Computed values

NaReO4 [I41/a], (001) surface, 8.7 Å film by HSE06@PBE => calculated minimum direct band gap 5.230 eV
I1 La1 Ni1 O6 [P312, trigonal] by PBEsol => Voigt–Reuss–Hill shear modulus 49.74 GPa, polycrystalline Young's modulus (Hill) 132.8 GPa, C11 218.5 GPa, C12 118.8 GPa, C13 93.25 GPa, C33 174.3 GPa
N1 Sc3 Zn1 [Cmcm, orthorhombic] by MACE-MPA-0 (machine-learned potential) => softest optical mode frequency at q = 0 (negative if unstable) 92.07 1/cm
Ca3 Ga2 Ru2 Sr1 [Cm, monoclinic] by HSE03 => cell volume per atom 30 Å^3/atom
O6 Sn1 Sr2 Zr1 [C2/m, monoclinic], neutral Zr-on-Sr antisite (Zr_Sr), pure-element reservoirs, 30-atom supercell by r2SCAN+D3(BJ)-ATM (remark: doubtful: it includes the strain energy of another functional's geometry) => ΔE_f 2.5 eV
Ca3 Mg4 Sr1 [P4/mmm, tetragonal], neutral Ca-site vacancy (V_Ca) (site 1 of 3), pure-element reservoirs, 32-atom supercell by OFR2 (remark: doubtful: it includes the strain energy of another functional's geometry) => ΔE_f 1.7 eV
Co2Al [I4/mcm] by PBEsol+DMFT => max. long-lived d moment (PM state) 0.632 Bohr magnetons, maximum instantaneous local moment of a d shell 1.502 Bohr magnetons, quasiparticle mass enhancement 2.214
Ag1 Ca2 In1, (100) slab, thickness ≈ 10 Å, indexed as {110} in the underlying cubic cell by PBEsol => work function φ 3.1 eV
Ni5O8 [R-3m], S substituting for O (3-fold site), 1 in 16 by PBEsol (remark: doubtful) => energy of substitution 1.2 eV
Bi1 Ge2 Sb1 Se5 [Cm, monoclinic], neutral Bi-on-Ge antisite (Bi_Ge) (site 1 of 2), pure-element reservoirs, 36-atom supercell by HSE06 (remark: doubtful: it includes the strain energy of another functional's geometry) => ΔE_f 0.1 eV
TaBSe [R-3m], neutral Ta interstitial, 24-atom cell by optB88-vdW => DOS near E_F (about ±0.4 eV) 0.418 states/eV per atom
Al1 Cu2 Ga1 O4 [Pmma, orthorhombic], neutral Cu-on-Ga antisite (Cu_Ga), calculated in a cell of 32 atoms by HSE06 (remark: doubtful: the run may have ended in a false, metastable or unconverged electronic or spin state) => calculated maximum bandgap in the neighbourhood of the Fermi energy 0.931 eV, calculated gap between the highest occupied and lowest unoccupied levels 0.000 eV, total spin magnetic moment of the cell 0.500 Bohr magnetons, maximum local spin moment 0.421 Bohr magnetons [measured: undoped CuAl0.5Ga0.5O2 (alloy, R-3m): band gap = 2.84 eV (optical absorption)]
AuInTe2 [Pccm], sheet, 1 layer by r2SCAN+D3(BJ) => E_form -0.1 eV atom⁻¹
melilite-type Be2Y2SiO7, (1 0 0)-oriented surface, film thickness 10.9 Å by HSE06 => surface energy 1.3 J/m2
Hf3Zr2Ti2N7 [C2/m] by MACE-MPA-0 (machine-learned potential) => cell volume per atom 11 Å^3/atom
Cd1 Se6 Zn5 [C222, orthorhombic], Ga at the Zn position (Ga_Zn) (site 1 of 3), 1 of 10 replaced by r2SCAN => a 5.779 Å, unit-cell edge length b 17.27 Å, c-axis length 5.797 Å, average bond length at the dopant site (4 nearest neighbors) 2.550 Å, ΔV_atom/V_atom 1.860 %
Ca1 Pd5 Sc4 [P4/mmm, tetragonal], (1 1 0)-oriented surface, film thickness 9.4 Å by r2SCAN => surface energy 1.2 J/m2
Al1 Ga2 In1 S6 [C2/c, monoclinic] by PBEsol (remark: doubtful) => reciprocal of the direction-averaged inverse hole effective mass 0.443 m₀
Y5Sc3As8 [R-3m] by PET-OMAD-S (machine-learned potential) => E_form -1.5 eV atom⁻¹
Ag2 S1 Se5 Ta2 [Cm, monoclinic] by LDA (remark: doubtful: it includes the strain energy of another functional's geometry) => E_mix (ref. AgTaS3 and AgTaSe3, both Cmcm) 8.339 meV/atom
indium(III) telluride [R-3c, rhombohedral], (10-11)-oriented surface, film thickness 12.2 Å by rMS-RPBEl => IP 5.0 eV
Mg2 Nb2 O7 [P-1, triclinic], neutral Mg-on-Nb antisite (Mg_Nb) (6-fold site), pure-element reservoirs, 44-atom supercell by mBEEF (remark: doubtful: it includes the strain energy of another functional's geometry) => ΔE_f 7.8 eV
Zr3GaSe [Cmcm] by r2SCAN => bulk elastic modulus 114 GPa
Al1 Mg1 Pt2 [I4/mmm, tetragonal], (1 0 0)-oriented surface, film thickness 8.2 Å by LDA (remark: doubtful: it includes the strain energy of another functional's geometry) => surface energy 1.7 J/m2